DFT results

Task: estimate the DFT-PBEsol result for Ga3Hf4Si5 (Cm).
Answer: volume 16.4 Å³/atom

Task: estimate the DFT (LDA) result for Ag4ScY (C2/m) ((010) in-plane biaxial strain of +1.5%, no out-of-plane cell relaxation).
Answer: density of states within about 0.2 eV of the Fermi level 0.412 states/eV per atom, energy relative to the unstrained cell 6.339 meV/atom and mean in-plane stress, positive in tension 3.428 GPa

Q: What does rVV10 give for Pt2NbS6 (C2/m)?
A: The density of states within about 0.2 eV of the Fermi level is 0.613 states/eV per atom.

Task: estimate the HSE06@PBE result for InGaP2 (P3m1) (at 0.5 GPa).
Answer: computed smallest direct gap 1.438 eV
Experimentally, Ga0.5In0.5P (alloy, F-43m) at ambient pressure has a band gap of 1.9 eV (298 K, direct, disordered, lattice-matched to GaAs, spectroscopic ellipsometry).

Task: estimate the rSCAN result for B3 aluminium phosphide (+1% [110] uniaxial strain).
Answer: volume 20.6 Å³/atom

Q: What does DFT-r2SCAN give for ZnN2 (P6/mmm)?
A: The volume is 13.6 Å³/atom.

Q: What does TASK give for Pb2SSe (I-42d)?
A: The computed band gap is 1.88 eV.
When PbS0.5Se0.5 (alloy, Fm-3m) is measured, the band gap is 0.33 eV (300 K).

Q: What does DFT-PBEsol give for Li2O (Fm-3m) (+0.8% uniaxial strain along [110])?
A: The density is 2.062 g/cm³, the mean distance to the nearest neighbour is 1.978 Å, the shortest distance from O to its first shell of neighbours is 1.978 Å, the longest distance from O to its first shell of neighbours is 1.991 Å and the mean transverse strain is -0.150 %.
In experiments on unstrained Li2O (Fm-3m), the density is 2013 kg/m³ (298 K).

Q: What does DFT (LDA) give for Sn2As2Te5 (Cm) (remark: doubtful)?
A: The density of states within about 0.2 eV of the Fermi level is 0.214 states/eV per atom.

Q: What does HSE06+D3 give for In2Br4ICl (Cm) (remark: without LO-TO splitting)?
A: The highest zone-center phonon is 239 cm-1.

Task: estimate the r²SCAN-L result for NiV2Si2 (P4/mbm).
Answer: formation energy -0.38 eV/atom

Task: estimate the HLE17 result for CaCdSi2N4 (I-4).
Answer: computed band gap 2.74 eV

Q: What does DFT-PBEsol give for RhW4 (I4/mmm)?
A: The lowest optical phonon at the zone centre (negative if imaginary) is 99.24 cm⁻¹.

Q: What does PBEsol+D3 give for HgMg3Se4 (P-43m) (+2.4% (111) biaxial strain)?
A: The computed band gap is 1.11 eV.

Task: estimate the DFT-HSE06 result for RuGe2 (I4/mcm).
Answer: volume 15.3 Å³/atom

Q: What does PET-MAD-S 1.6 (machine-learned potential) give for ScSrBa2 (P4mm)?
A: The volume is 48.4 Å³/atom.